Calculated properties

| Compound | Symmetry | Case | experiment | Theory | Calculated band gap E_g [eV] |
|---|---|---|---|---|---|
| ordered Mg₀.₅Zn₀.₅S₀.₂₅Se₀.₇₅ | R3m | - | - | LDA+U | 1.75 |
| TiCdCu₂S₄ | I4̄2m | - | - | DD-RSH-CAM+SOC | 2.20 |
| RuMn₄Ta | F4̄3m | (111) plane strained biaxially by -1% | - | HSE06 | 0.00 |
| SrLaPd6Au4 | Immm | - | - | HISS | 0.00 |
| W2Mo4C5Si | P3m1 | - | - | OFR2 | 0.00 |
| scheelite-type ScVO4 | I41/a | -0.75% biaxial strain in the (001) plane | unstrained ScVO4 (I41/amd): optical gap 3.49 eV (77 K, lowest band of the luminescence excitation spectrum) | HSE06 | 4.14 |
| ZnLiRbS₂ | C2/c | +4.5% equibiaxial strain in (100), other strain components zero | - | HSE06 | 3.40 |
| Ag₃PSe₄ | P4̄3m | - | - | PBEsol | 0.00 |
| calcium telluride | P6₃/mmc | uniaxially strained by +0.5% along [11̄00] | unstrained CaTe (Fm-3m): optical gap 4.1 eV | DD-r2SCANH | 2.86 |
| La₂AsTe | R3̄m | - | - | PBEsol | 0.00 |
| SnMg₃S₄ | P4/mmm | +3.6% [100]/[001] shear strain | - | WC | 0.00 |
| TiPtAl2 | P4/mmm | on the lattice of TiNiAl2 | - | HSE06 | 0.00 |
| KLaSe2 | P63/mmc | - | - | RS-DDH | 3.46 |
| Ag₃C₃N₃Te₂S | Cm | - | - | HSE06 | 2.96 |
| CN | Pnnm | (010) plane strained biaxially by +1.6% | - | PBEsol | 3.67 |
| Pb₃AuBa | I4mm | lattice parameters set to BaAuIn₃ values | - | HSE06 | 0.00 |
| PdNiVTi₅ | Pmm2 | - | - | rVV10 | 0.00 |
| alpha-titanium | P6₃/mmc | uniaxially strained by +1% along [0001] | unstrained Ti (P63/mmc): band gap 0 eV (a metal, no gap) | LDA | 0.00 |
| Ba₄SbTe₂I | I4/mmm | lattice parameters set to Ba₄SbTe₂Br values | - | DD-r2SCANH | 1.51 |
| InAg₂Y | I4/mmm | - | - | HISS | 0.00 |
| Cu₇Ge | Fm3̄m | - | - | HISS+SOC | 0.00 |
| Sc2NiZn | Fm-3m | - | - | HSE06 | 0.00 |
| Zr₂HfS₄Se₂ | P3̄m1 | - | - | r2SCAN+D3(BJ) | 0.87 |
| Cu₂TlCsBr₃Cl | P1 | - | - | DD-r2SCANH | 5.24 |